Q: What does PBEsol give for monoclinic intermetallic CoNi in C2/m?
A: The volume is 10 Å3/atom.

Q: What does HSE06 give for monoclinic Sr₅N₂Se₂ in C2/m?
A: The volume is 26 Å3/atom.

When TiO2 (P42/mnm) is measured, the volume is 10.38 Å³/atom (diffraction).
Task: estimate the SevenNet-l3i5 (machine-learned potential) result for rutile TiO2 in P42/mnm.
Answer: volume 11 Å3/atom

Q: What does PBEsol give for tetragonal intermetallic MnNi₃Sn₈ in P422?
A: The volume is 19 Å3/atom.

Q: What does PET-OMat-S (machine-learned potential) give for tetragonal intermetallic MoWRh₆Al₄ in I4/mmm?
A: The volume is 14 Å3/atom.

In the lab, As2O3 (P21/c) shows a volume of 15.30 Å³/atom (diffraction).
Q: What does rev-vdW-DF2 give for monoclinic As₂O₃ (arsenious oxide) in C2?
A: The volume is 17 Å3/atom.

Task: estimate the PET-OMAD-S (machine-learned potential) result for tetragonal niobium silicide Nb₃Si₂ in P4/mbm.
Answer: volume 16 Å3/atom

Task: estimate the r2SCAN+rVV10 result for tetragonal tantalum aluminum oxide Ta₂AlO₆ in P4₂/mnm.
Answer: volume 11 Å3/atom

Q: What does PET-OMat-S+D3(BJ) (machine-learned potential) give for Cs2PdH2 in Pnnm?
A: The volume is 32 Å3/atom.

Task: estimate the PBEsol result for orthorhombic LaBaNSe in Pca2₁.
Answer: volume 29 Å3/atom

Task: estimate the MACE-MPA-0 (machine-learned potential) result for orthorhombic intermetallic Ta₂Pd in Fmmm.
Answer: volume 17 Å3/atom

Q: What does r²SCAN give for orthorhombic uranium molybdenum boride UMoB₄ in Cmmm (remark: doubtful)?
A: The volume is 11 Å3/atom.

Task: estimate the r²SCAN result for tetragonal cadmium mercury zinc selenide CdHg₂Zn₂Se₅ in I4̄m2.
Answer: volume 27 Å3/atom

Q: What does r2SCAN+D3(BJ) give for InGa3Te2S2 in Pm?
A: The volume is 27 Å3/atom.

Task: estimate the MACE-MPA-0 (machine-learned potential) result for monoclinic zinc cadmium mercury oxide ZnCd₃Hg₂O₆ in Cm.
Answer: volume 15 Å3/atom

Q: What does MS-PBEl give for tetragonal SnZnAgNaS₄ in I4̄?
A: The volume is 24 Å3/atom.